DFT results

MACE-MPA-0 (machine-learned potential) predicts that HfZr2TiO8 [I-4] (+1% uniaxial strain along [110]) has a V/N of 11 Å³ per atom.

GGA-PBE gives ordered Zr₀.₅Ti₀.₅Si [Pmn2₁] (+2.4% (001) biaxial strain) a theoretical energy band gap of 0.0 eV.

GGA-PBEsol predicts that a sheet of Nb₄Te₃SSe₄ (uniaxially strained by +0.8% along a shortest lattice vector) (remark: doubtful) has a workfunction of 4.9 eV.

PET-MAD-S 1.6 (machine-learned potential) predicts that Zn₃P₂ [P3̄m1] has a V/N of 17 Å³ per atom. In experiments on Zn3P2 (P42/nmc), the volume is 18.59 Å³/atom (diffraction).

r²SCAN gives LaNiBN [P4/nmm] (+2.4% biaxial strain in the (110) plane, other dimensions held) a D(E) averaged from about 0.2 eV below to about 0.2 eV above E_F of 0.456 states/eV per atom, a strain energy of 15.83 meV atom⁻¹ and a mean in-plane stress σ_∥ (positive = tensile) of 7.657 GPa.

PET-OMat-S (machine-learned potential) predicts that ordered Na₀.₅Li₀.₅S [P3m1] has a V/N of 20 Å³ per atom.

r²SCAN predicts that Ba₃WS₆ [Fm3̄m] has an electron effective mass m* of 0.41 m_0.

rigid-ion Morse (force field) predicts that rutile SnO₂ (-1% (001) biaxial strain) has a strain energy of 3.105 meV atom⁻¹ and a mean in-plane stress σ_∥ (positive = tensile) of -4.215 GPa.

GGA-PBEsol gives Al3PAs2 [P3m1] an electron effective mass m* of 0.32 m_0.

GW (G0W0 from PBE) predicts that 2H-SnS2 [P-3m1] (+2.4% biaxial strain in the (0001) plane) has a theoretical energy band gap of 1.7 eV. Measurements on unstrained SnS2 (berndtite, P-3m1) find a band gap of 2.1 eV.

HSE06 predicts that AgInCl₄ [C2/m] (-1.5% (100) biaxial strain) has a theoretical smallest direct gap of 2.808 eV.

HSE06 predicts that a sheet of WSSe (+2% biaxial strain in its plane) (remark: doubtful) has an ionisation energy of 6.1 eV.

PET-MAD-S 1.6 (machine-learned potential) predicts that Sc3B5N8 [P3m1] (remark: doubtful: it includes the strain energy of another functional's geometry) has an enthalpy of formation of -0.5 eV atom⁻¹.

SCAN predicts that Pb₂TiNbO₆ [P4/mmm] has a V/N of 13 Å³ per atom.

optB88-vdW predicts that Cd3Zn3S5Se [Cm] (+1% biaxial strain in the (001) plane, other dimensions held) has an electron effective mass m* of 0.13 m_0.

r²SCAN predicts that TiWAl₆ [C2/m] (-1.5% [010] uniaxial strain) has a D(E) averaged from about 0.2 eV below to about 0.2 eV above E_F of 0.179 states/eV per atom, a strain energy of 2.123 meV atom⁻¹ and a σ (uniaxial, tension positive) of -2.947 GPa.

HSE06@PBE gives perite PbBiO₂Cl a theoretical smallest direct gap of 2.977 eV. In the lab, it shows an optical gap of 2.45 eV (at an unstated temperature, by diffuse reflectance, on a powder).

GGA-PBE gives ordered Ta₀.₅Nb₀.₅N [Pmm2] a lowest zone-centre optic mode frequency (negative when imaginary) of 202.3 cm⁻¹.

LDA predicts that β-Si₃N₄ [P6₃/m] (-0.5% [0001] uniaxial strain) has a theoretical energy band gap of 4.1 eV. In the lab, unstrained Si3N4 (amorphous) shows a band gap of 5.0 eV (stoichiometric).

rVV10 gives a sheet of W2MoS6 (-1% biaxial strain in its plane) an ionisation energy of 5.9 eV.

PBEsol0 predicts that LaCuAsCl [R3m] (on the lattice of LaCuPCl) has a theoretical smallest direct gap of 3.435 eV.

HSE06@PBE predicts that GeSi2O6 [C222] (+1.6% biaxial strain in the (010) plane) has a theoretical smallest direct gap of 6.316 eV.

HSEsol gives InGaO₃ [Cm] (-2% [010] uniaxial strain) (remark: doubtful: it includes the strain energy of another functional's geometry) a strain energy of 0.102 meV atom⁻¹.

LDA gives TaNb₂C₃ [Immm] ((001) plane strained biaxially by +2%, remaining dimensions unchanged) a D(E) averaged from about 0.2 eV below to about 0.2 eV above E_F of 0.344 states/eV per atom, a strain energy of 21.16 meV atom⁻¹ and a mean in-plane stress σ_∥ (positive = tensile) of 14.97 GPa.

revTPSS predicts that ordered Si₀.₅Sn₀.₅ [P6₃mc] (remark: doubtful: it includes the strain energy of another functional's geometry) has a total-energy difference E − E_P3̄m1 of -69.22 meV atom⁻¹.

GGA-PBEsol predicts that TaNbMo₃ [R3m] (+3.6% [11̄00] uniaxial strain) has a D(E) averaged from about 0.2 eV below to about 0.2 eV above E_F of 0.550 states/eV per atom.

GGA-PBE predicts that ordered SnS₀.₃₇₅Se₀.₆₂₅ [C2/m] has an enthalpy of formation of -0.4 eV atom⁻¹.

HSE06@PBE gives cubic AlAs (-3% [111] uniaxial strain) a theoretical smallest direct gap of 2.440 eV. When unstrained AlAs (zincblende, F-43m) is measured, the smallest direct gap is 2.95 eV (300 K).

GGA-PBEsol gives Na₂PtO₃ [Fddd] a theoretical energy band gap of 1.4 eV.

PET-OMat-S (machine-learned potential) gives CuMgSe₂ [R3m] (+2% [0001] uniaxial strain) a strain energy of 1.408 meV atom⁻¹ and a σ (uniaxial, tension positive) of 0.925 GPa.

GGA-PBEsol predicts that lacunar spinel V₄GaS₈ [F4̄3m] has a D(E) averaged from about 0.4 eV below to about 0.4 eV above E_F of 0.536 states/eV per atom, a spin polarization ratio near the Fermi energy of 4.69 % and a maximum local spin moment of 1.026 μ_B. As measured, V4GaS8 (rhombohedral lacunar spinel, R3m) has an ordered moment of 0.22 μB (for V, 1.5 K, powder neutron diffraction).

MACE-MPA-0 (machine-learned potential) predicts that skutterudite NiSb₃ (-1.5% (110) biaxial strain) has a V/N of 24 Å³ per atom.